Computed values

At the PBEsol level, MgZnHg2SeTe3 (space group Aem2) (remark: doubtful: the gap is so narrow that the bands may be inverted) shows an effective mass of electrons of 0.04 m0.
According to PBEsol, rhombohedral BiAlZn2O6 (space group No. 146) has an effective mass of electrons of 0.20 m0.
At the HSE06 level, monoclinic C4H7BrAtNS2 (space group No. 9) shows an effective mass of electrons of 3.10 m0.
At the N12 level, MgSn3O4 (space group P4mm) shows an effective mass of electrons of 0.45 m0.
According to PBEsol, tetragonal SiSn (space group No. 82) (-0.8% biaxial strain in the (001) plane) has an effective mass of electrons of 0.25 m0.
At the PBEsol+D3 level, ilmenite-type zinc metasilicate (space group No. 148) shows an effective mass of electrons of 0.34 m0.
According to rVV10, monoclinic C6H10S2 (space group No. 14) (remark: doubtful) has an effective mass of electrons of 0.79 m0.
At the r2SCAN level, tetragonal Bi2O2Se (bismuth oxyselenide) (space group No. 139) (+0.75% shear strain between [001] and [100]) shows an effective mass of electrons of 0.19 m0. Measurements on unstrained Bi2O2Se (body-centred tetragonal, I4/mmm) find an electron mass of 0.14 m_e (single crystal, in the basal plane, 10 K, ARPES).
At the AM05 level, monoclinic Pb5Zn3Se4Te4 (space group No. 8) shows an effective mass of electrons of 0.53 m0.
At the r2SCAN level, monoclinic CaSeO3 (calcium selenite) (space group No. 14) (+0.75% biaxial strain in the (010) plane) shows an effective mass of electrons of 1.33 m0.
At the TPSS level, cubic ZrPbS3 (space group No. 221) (remark: doubtful) shows an effective mass of electrons of 0.26 m0.
According to mBJ, rhombohedral Sr2NaKCl6 (space group No. 146) has an effective mass of electrons of 2.03 m0.